Q: What does r²SCAN give for spherocobaltite (cobalt carbonate) (uniaxial ε_[0001] = +3%, ε_⊥ = 0)?
A: The maximum spin magnetic moment on a single atom is 2.599 Bohr magnetons, the E_strain is 4.054 meV per atom and the uniaxial normal stress (compression negative) is 4.580 GPa.

Q: What does rev-vdW-DF2 give for rhombohedral AuGaNI (R3m, no. 160)?
A: The formation enthalpy is 0.13 eV/atom.

Q: What does r²SCAN give for hexagonal Ba3SrH6N2Se12 (P-6, no. 174) (P = 2 GPa)?
A: The calculated electronic band gap is 0.17 eV.

Task: estimate the GGA-PBEsol result for hexagonal sodium antimonide (+1.2% (11-20) biaxial strain).
Answer: lowest zone-center optical phonon frequency (negative if imaginary) 44.68 cm-1

Q: What does PBEsol+D3(BJ) give for hexagonal AuAg2Sb (P-6m2, no. 187)?
A: The V/N is 18.3 Å³ per atom.

Task: estimate the mBJ result for Ge2Si5 (Cm) (at 3 GPa).
Answer: calculated electronic band gap 1.15 eV

Q: What does PET-OMAD-S (machine-learned potential) give for monoclinic TiNbMoSi6 (P2, no. 3)?
A: The formation enthalpy is -0.63 eV/atom.

Q: What does r²SCAN give for rhombohedral Ba2F3Cl (R3m, no. 160) (cell parameters taken from Sr2F3Cl)?
A: The average high-frequency dielectric constant is 2.638, the directionally averaged long-wavelength refractive index is 1.624 and the optical anisotropy Δn (n_e − n_o) is 0.006.

Q: What does DFT-LDA give for rhombohedral VBiAl2O6 (R3, no. 146)?
A: The V/N is 10.0 Å³ per atom.

Task: estimate the GGA-PBE result for monoclinic Li5HfP3 (C2/c, no. 15).
Answer: V/N 17.8 Å³ per atom

When LiZn (Fd-3m) is measured, the volume is 15.14 Å³/atom (diffraction).
Task: estimate the RPBE result for cubic LiZn (Pm-3m, no. 221).
Answer: V/N 15.2 Å³ per atom

Q: What does r²SCAN+D3(BJ) give for NbWMo2S8 (Pmm2)?
A: The DOS within ~0.4 eV of E_F is 0.211 states/eV per atom.

Task: estimate the PBE+U result for Ag2CrGeO5 (P4/nmm).
Answer: formation enthalpy -1.38 eV/atom

In the lab, Ni (Fm-3m) at ambient pressure shows a volume of 10.94 Å³/atom (293 K, diffraction).
Q: What does r²SCAN give for cubic Ni (nickel) (Fm-3m, no. 225) (P = 3 GPa)?
A: The V/N is 10.4 Å³ per atom.

Q: What does GGA-PBEsol give for Ti8CN3 (C222) (at 8 GPa)?
A: The DOS within ~0.4 eV of E_F is 0.493 states/eV per atom.

Task: estimate the PBEsol+D3(BJ)-ATM result for hexagonal InGaSe2 (P-6m2, no. 187).
Answer: calculated electronic band gap 0.51 eV